Task: estimate the r2SCAN+rVV10 result for WMoS4 (tungsten molybdenum sulfide) [R3m, rhombohedral] (under biaxial strain of +2.4% in the (0001) plane).
Answer: computed smallest direct gap 1.405 eV
In the lab, unstrained Mo0.5W0.5S2 (alloy, 2H, P63/mmc) shows a smallest direct gap of 1.94 eV (80 K, reflectance spectroscopy).

Q: What does LAK give for ZrTaC2 (zirconium tantalum carbide) [P2/m, monoclinic]?
A: The density of states within about 0.4 eV of the Fermi level is 0.246 states/eV per atom.

Q: What does EAM (force field) give for WAl3 [I4/mmm]?
A: The lowest optical phonon at the zone centre (negative if imaginary) is 133.8 cm⁻¹.

Q: What does optB88-vdW give for chloromagnesite (MgCl2)?
A: The volume is 22.5 Å³ per atom.
Experimentally, it has a volume of 21.88 Å³/atom (diffraction).